crystal	symmetry	lab value	functional	cell volume per atom [Å³ per atom]
Ti3Pt	Pm-3n	volume = 15.91 Å³/atom (diffraction)	rev-vdW-DF2	16
Hf2TiSe2Te4	C2/m	-	vdW-DF3-opt2	27
AgSnCrSe3	Cmcm	-	DFT-PBEsol	23
Sr2SnRuO6	C2/m	-	SevenNet-l3i5 (machine-learned potential)	13